When LiPrS$_2$ (lithium praseodymium sulfide) [R$\bar{3}$m, no. 166] is calculated with PBEsol+SOC, the largest spin moment on one atom is 1.845 μB and the largest orbital moment on one atom, in size is 1.799 μB. We ran HSE06 on the Sc-Au-In compound Sc$_3$AuIn$_2$ [P4/mmm, no. 123] (remark: doubtful: it includes the strain energy of another functional's geometry) and found that its formation energy is -0.61 eV/atom. When the La-Cu-Pb compound LaCuPb [P6$_3$mc, no. 186] is calculated with PBEsol, the volume is 24.4 Å³/atom. We ran HSE06 on ordered Mg$_{0.4}$Zn$_{0.6}$Se$_{0.6}$Te$_{0.4}$ [R3m, no. 160] (pressurized to 1 GPa) and found that its calculated band gap is 1.47 eV. When the Cr-Ni-Al compound CrNi$_6$Al [P4/mmm, no. 123] (in the CrNi$_6$Sn lattice) is calculated with r2SCAN, the magnetic moment is 0.42 μB/atom. We ran PBEsol on Ba3Ti2O3S4 [P63] and found that its volume is 22.0 Å³/atom. When the Co-Pd-Fe compound Co$_2$Pd$_3$Fe [Pmm2, no. 25] (-1.5% uniaxial strain parallel to [001]) is calculated with PBEsol, the density of states within about 0.2 eV of the Fermi level is 0.997 states/eV per atom, the spin polarisation near the Fermi level is -72.99 % and the largest spin moment on one atom is 3.020 μB. When FrKNaSb (francium potassium sodium antimonide) [P$\bar{3}$m1, no. 164] is calculated with r2SCAN, the formation energy is -0.54 eV/atom. When NbRuO$_4$ (niobium ruthenium oxide) [Cmmm, no. 65] is calculated with PBEsol+DMFT, the largest lasting moment of a d shell in the paramagnet is 0.860 μB and the largest instantaneous moment of a d shell is 1.391 μB. We ran HSE06 on Mg3ZnIn2P2N8 [P1] and found that its calculated band gap is 3.17 eV. We ran HSE12 on Ta6NbWC4N4 [Fmm2] (+2% uniaxial strain along [010], other dimensions held) and found that its calculated band gap is 0.00 eV. When Sb$_2$AsTe [C2/m, no. 12] (+4.5% shear deformation between [010] and [100]) is calculated with r2SCAN, the density of states within about 0.4 eV of the Fermi level is 0.536 states/eV per atom, the energy relative to the unstrained cell is 3.448 meV/atom and the shear stress is 0.943 GPa. When the Mg-Cr-Rh compound MgCrRh$_2$ [P4/mmm, no. 123] is calculated with HSE06, the magnetic moment is 0.69 μB/atom. We ran r2SCAN on ScIn$_2$SiS$_2$ [C2/c, no. 15] (pressurized to 4 GPa) and found that its density of states within about 0.4 eV of the Fermi level is 0.266 states/eV per atom. We ran HSE12 on Zr4GaSi [I422] (at 6 GPa) and found that its density of states within about 0.2 eV of the Fermi level is 0.530 states/eV per atom. When ordered V$_2$In$_{0.5}$Al$_{0.5}$C [P$\bar{6}$m2, no. 187] is calculated with HSE06, the density of states within about 0.2 eV of the Fermi level is 0.434 states/eV per atom. When Rb2LiCdF6 [Fm-3m] (+1% biaxial strain in the (001) plane, other dimensions held) is calculated with PET-MAD-S 1.6 (machine-learned potential), the energy relative to the unstrained cell is 0.824 meV/atom and the mean in-plane stress, positive in tension is 0.881 GPa. We ran PBEsol on Li$_2$ZnSiS$_4$ [I$\bar{4}$, no. 82] and found that its shear modulus (Hill average) is 21.08 GPa, its Young's modulus (Hill average) is 55.16 GPa, its elastic constant C11 is 69.56 GPa, its elastic constant C12 is 30.87 GPa and its elastic constant C13 is 42.07 GPa. Experiment gives SrF2 (Fm-3m) a refractive index of 1.438 (at 589 nm, 298 K). When Ni2In-type SrF$_2$ is calculated with r²SCAN-L, the onset of strong absorption (10 per μm) is 7.829 eV, the reflectance at 589 nm is 5.094 %, the refractive index at 589 nm is 1.583, the extinction coefficient at 589 nm is 0.000, the refractive index at 193 nm is 1.760 and the extinction coefficient at 193 nm is 0.002. When Cs$_2$CaSnO$_4$ (cesium calcium tin oxide) [P2/m, no. 10] is calculated with r²SCAN+D3(BJ), the calculated smallest direct gap is 2.647 eV. In experiments on VTe2 (C2/m), the volume is 24.47 Å³/atom (diffraction). We ran rVV10 on VTe$_2$ (vanadium telluride) [Pa$\bar{3}$, no. 205] and found that its volume is 26.4 Å³/atom. When MnSiN2 [P63/mmc] is calculated with rMS-RPBEl (remark: not the ground state), the magnetic moment is 0.75 μB/atom. When ordered In$_{0.5}$Al$_{0.5}$N [Pmc2$_1$, no. 26] is calculated with PET-OMAD-S (machine-learned potential), the formation energy is -0.73 eV/atom. We ran PET-OMat-S (machine-learned potential) on the La-Co-Ga compound La$_2$CoGa$_8$ [P4/mmm, no. 123] (-2% uniaxial strain parallel to [100]) and found that its energy relative to the unstrained cell is 2.852 meV/atom and its uniaxial stress, positive in tension is -2.301 GPa. When As$_2$S$_2$Se [R3m, no. 160] ((0001) biaxial strain, ε = +1%) is calculated with rev-vdW-DF2, the energy relative to the unstrained cell is 1.669 meV/atom and the mean in-plane stress, positive in tension is 1.276 GPa. When Ti$_2$CoPt$_2$Si$_4$ (titanium cobalt platinum silicide) [P$\bar{3}$m1, no. 164] is calculated with MACE-MPA-0 (machine-learned potential), the elastic constant C44 is 44.86 GPa, the Poisson's ratio (Hill average) is 0.377, the longitudinal speed of sound in a polycrystal is 5.534 km/s, the transverse speed of sound in a polycrystal is 2.463 km/s and the elastic Debye temperature is 328.1 K. As measured, unstrained TiPt8 (I4/mmm) has a volume of 14.96 Å³/atom (diffraction). When TiPt8 [I4/mmm] (+1% uniaxial strain along [001]) is calculated with r2SCAN, the volume is 15.2 Å³/atom. When ordered Mg$_{0.2}$Hg$_{0.8}$S [P3m1, no. 156] (-1% uniaxial strain parallel to [1$\bar{1}$00]) is calculated with HSE06, the calculated band gap is 0.73 eV. When V5RuSi2 [P-4m2] is calculated with PBEsol (remark: without LO-TO splitting), the highest zone-center phonon is 389 cm-1. When Cs$_2$Rb$_2$AuBr$_2$Cl [P2/m, no. 10] is calculated with HSE06, the density is 3.792 g/cm³, the mean distance to the nearest neighbour is 3.529 Å, the lattice constant a is 8.719 Å, the lattice constant b is 5.044 Å, the lattice constant c is 8.742 Å and the β of the conventional cell is 109.2 °. Experiment gives MgGeN2 (Pna21) a band gap of 4.28 eV (film, optical transmittance). When MgGeN2 [R-3m] (+1% uniaxial strain along [1-100], other dimensions held) is calculated with HSE06, the calculated smallest direct gap is 4.259 eV, the energy relative to the unstrained cell is 1.416 meV/atom and the uniaxial stress, positive in tension is 4.800 GPa. We ran HSE06+D3 on C$_6$H$_3$F$_3$ [C2/c, no. 15] (pressurized to 2 GPa) and found that its calculated smallest direct gap is 5.590 eV and its hole mass (harmonic mean over directions) is 3.123 m_e.